Crystal  Space group  System  Functional  Volume per atom [Å³/atom]  measured
selenium  C2/m  -  PBE+D3(BJ)  22.1  Se (P21/c): volume 29.25 Å³/atom (150 K, diffraction)
A15 Nb3Os  Pm-3n  -  SevenNet-l3i5 (machine-learned potential)  17.4  volume 16.93 Å³/atom (diffraction)
Fe$_{3}$PdNi$_{2}$  C2/m  -1% (001) biaxial strain  DFT-PBEsol  11.5  -
Sn5Ge3O8  Imm2  +0.75% biaxial strain in the (001) plane  r2SCAN+rVV10  16.1  -
famatinite Cu$_{3}$SbS$_{4}$  -  +1.5% (100) biaxial strain  DFT (LDA)  18.8  unstrained Cu3SbS4 (I-42m): volume 19.49 Å³/atom (diffraction)
Ca$_{2}$ScTaO$_{6}$  Pmm2  -  MACE-MPA-0 (machine-learned potential)  13.6  -
Nd$_{3}$CoB$_{4}$  Immm  -  DFT-PBE  16.8  -
TiW$_{3}$  C2/m  -  DFT-r2SCAN  15.9  -
SiSn  Imm2  -2% strain applied along the [100] axis  PET-OMat-S (machine-learned potential)  27.6  -
rhombohedral molybdenum disulfide  -  -  DFT (LDA)  16.8  volume 17.68 Å³/atom (diffraction)
LiAu$_{2}$PbSn$_{2}$  R3m  -  DFT-r2SCAN  24.1  -
Ga2Al2AsP3  Fmm2  -  DFT-PBEsol  20.9  -
skutterudite iridium triantimonide  -  -0.8% strain applied along the [111] axis  DFT-PBEsol  24.9  unstrained IrSb3 (Im-3): volume 24.76 Å³/atom (diffraction)
CoNiSi$_{4}$  R-3m  -  SevenNet-l3i5 (machine-learned potential)  13.0  -
In$_{3}$GaSbAs$_{3}$  R3m  -  BLYP  31.9  -
CrCoNi$_{2}$B$_{4}$  Pm  -0.75% (001) biaxial strain  DFT-PBE  8.1  -
PtNiGe2  Pmn21  +0.5% biaxial strain in the (001) plane  DFT-r2SCAN  15.0  -
C$_{3}$Si  P-4m2  -  GFN1-xTB (tight binding)  8.2  -
Ba$_{2}$ZrPbO$_{6}$  Fm-3m  -  PET-OMat-S (machine-learned potential)  15.7  -
InTaSe4  P-6m2  at 0.5 GPa  PBE+D3(BJ)  22.4  -
NaAuTe  P63/mmc  -0.5% uniaxial strain along [0001]  DFT-PBE  27.6  unstrained NaAuTe (P63/mmc): volume 25.54 Å³/atom (diffraction)
chalcopyrite copper gallium diselenide  I-42d  -  PET-MAD-S 1.6+D3(BJ) (machine-learned potential)  21.5  volume 21.76 Å³/atom (293 K, diffraction)
AgBSi  P6$_{3}$/mmc  pressurized to 10 GPa  DFT-PBEsol  12.7  -
YInGa2N4  Pmmm  -  PET-MAD-S 1.6 (machine-learned potential)  11.7  -